Simulation summary

We ran DFT-r2SCAN on Au2Ag5 (C2/m) and found that its mean atomic volume is 17.3 Å³ per atom. When NaLuRuH6 (F-43m) is calculated with DFT-HSE06, the computed direct gap E_g,dir is 4.094 eV. When tetragonal LuCo2Ge2 (I4/mmm) (ε_[001] = -3%, uniaxial) is calculated with MACE-MPA-0 (machine-learned potential), the frequency of the lowest Γ-point optical mode (negative values denote imaginary frequencies) is 83.73 1/cm. We ran optB88-vdW on Cd3HgZn2Se6 (P3m1) (remark: doubtful: the gap is so narrow that the bands may be crossed or inverted) and found that its computed E_g is 0.05 eV. When rhombohedral H3SBr (R3m) (ε_[1-100] = +3%, uniaxial) is calculated with HSE06+D3 (remark: doubtful: two programs disagree under rVV10), the c-axis lattice parameter is 8.840 Å. In the lab, TlPF6 (Pa-3) shows a volume of 15.64 Å³/atom (diffraction). We ran DFT-HSE06 on rhombohedral TlPF6 (R-3) and found that its mean atomic volume is 16.0 Å³ per atom. We ran evGW0@PBEsol on monoclinic Na2HgSiS3Se (Cm) and found that its computed direct gap E_g,dir is 2.960 eV. When orthorhombic PbTi2O5 (Pmmn) is calculated with DFT-r2SCAN, the mean atomic volume is 13.7 Å³ per atom. When trigonal EuLaPt2Zn2 (P-3m1) is calculated with DFT-HSE06, the electronic density of states near the Fermi level (within about 0.2 eV) is 0.562 states/eV per atom, the near-E_F spin polarization is 3.89 % and the largest local magnetic moment (spin contribution) is 6.996 Bohr magnetons. When cubic NaMgIrH6 (F-43m) is calculated with TASK, the computed direct gap E_g,dir is 4.803 eV. We ran DFT-r2SCAN on trigonal RaMgPH (P3m1) (keeping the RaMgAsH lattice) and found that its frequency of the lowest Γ-point optical mode (negative values denote imaginary frequencies) is 108.5 1/cm. We ran DFT-HSE06 on SrMg2InZn (I4mm) (remark: doubtful: it includes the strain energy of another functional's geometry) and found that its ΔE_f is -0.23 eV per atom. When delafossite AgAlO2 (R-3m) (-0.8% biaxial strain in the (0001) plane) is calculated with rVV10, the strain energy E_s is 1.847 meV atom⁻¹ and the average in-plane stress (σ_xx + σ_yy)/2 (tensile > 0) is -2.920 GPa. We ran DFT (LDA) on hexagonal Ti6AgGa (P-6m2) (remark: doubtful: it includes the strain energy of another functional's geometry) and found that its ΔE_f is -0.13 eV per atom. We ran SCAN on orthorhombic InGa3PSb3 (Pmm2) (remark: doubtful: it includes the strain energy of another functional's geometry) and found that its ΔE_f is -0.16 eV per atom. We ran DFT-PBEsol on cubic Ba2AgAs (Fm-3m) (remark: doubtful) and found that its average high-frequency dielectric constant is 29.36, its average κ_L at 300 K is 1.000 W/m·K, its directionally averaged lattice thermal conductivity at 300 K without isotope scattering is 1.001 W/m·K and its static refractive index n(0) averaged over directions is 5.419.